Simulation summary

## AlTaO4 (P-421m)
hybrid DFT (HSE06) results
theoretical bandgap: 4.42 eV

## TiV2O7 (Pa-3)
hybrid DFT (HSE06) results
theoretical bandgap: 3.43 eV

## Na2Th2In2N (P-3m1, No. 164)
r2SCAN+rVV10 results
theoretical bandgap: 0.00 eV

## CdAl2SiAs4 (I-4)
hybrid DFT (HSE06) results
theoretical bandgap: 1.63 eV

## AlTaMoO6 (P21/c)
hybrid DFT (HSE06) results
theoretical bandgap: 1.84 eV

## Fe3Al2Si3 (P-1, No. 2)
DFT (r2SCAN) results
theoretical bandgap: 0.42 eV
experimental value: band gap 0.18 eV (polycrystal, Arrhenius plot of resistivity)

## 3R-ZrCl2 (R3m, No. 160)
HSE06+D3 results
theoretical bandgap: 1.38 eV

## AlCrO3 (R-3, No. 148)
hybrid DFT (HSE06) results
theoretical bandgap: 5.32 eV

## Ca7Ge2S6 (R-3m)
hybrid DFT (HSE06) results
theoretical bandgap: 1.14 eV

## MgBeTe2 (I-42d, No. 122)
DD-RSH-CAM with spin-orbit coupling results
theoretical bandgap: 2.96 eV

## La2InAlO6 (Cmc21, No. 36)
hybrid DFT (HSE06) results
theoretical bandgap: 4.11 eV

## K2ZnMo2O8 (P-3m1)
DFT (r2SCAN) results
theoretical bandgap: 4.68 eV

## BiAs3O6 (Pnma, No. 62)
hybrid DFT (HSE06) results
theoretical bandgap: 4.37 eV

## GeSiH2Cl2 (Pmmn, No. 59)
hybrid DFT (HSE06) results
theoretical bandgap: 3.56 eV

## Ge(SeO3)2 (Pa-3, No. 205)
hybrid DFT (HSE06) results
theoretical bandgap: 5.24 eV
experimental value: Ge(SeO3)2 (P21/c): band gap 5.27 eV (powder, optical diffuse reflectance)

## Ca23TiW7PoO48 (P-1)
r2SCANh results
theoretical bandgap: 1.89 eV